First-principles data

With HSE06, we obtain for Sr$_{2}$Si$_{3}$Al [No. 187] (remark: doubtful) a near-Fermi-level density of states (DOS, window half-width ≈ 0.2 eV) of 0.399 states/eV per atom.
Calculations on Al5P4Sb [I-4] with PET-OMAD-S (machine-learned potential) (remark: without LO-TO splitting) yield a top zone-centre optical mode of 422 1/cm.
Calculations on ZnCd2Se3 [P3m1] with HSE06 yield a calculated E$_{gap}$ of 1.6 eV. Measurements on ZnCd2Se3 (alloy, P63mc) find a band gap of 1.99 eV (295 K, photoluminescence).
With TM, we obtain for NaRa$_{2}$O$_{6}$Br [No. 225] an electron effective mass of 0.41 m_e.
Calculations on rhombohedral Bi$_{2}$Se$_{3}$ (+2.4% uniaxial strain along [11-20]) with PET-OMAD-S+D3(BJ) (machine-learned potential) yield a total energy per atom referenced to zero strain of 1.982 meV/atom and a tension-positive uniaxial stress of 0.964 GPa.
With HSE12s, we obtain for the niobium vanadium nitride NbVN$_{2}$ [No. 44] a near-Fermi-level density of states (DOS, window half-width ≈ 0.2 eV) of 0.046 states/eV per atom.
Calculations on the barium strontium oxide Ba$_{2}$SrO$_{3}$ [No. 164] with r2SCAN0 yield a calculated smallest valence-to-conduction band gap at the same k-point of 4.707 eV.
Calculations on Al4SbN3 [P21] with r2SCAN yield a volume per atom of 14 Å3/atom.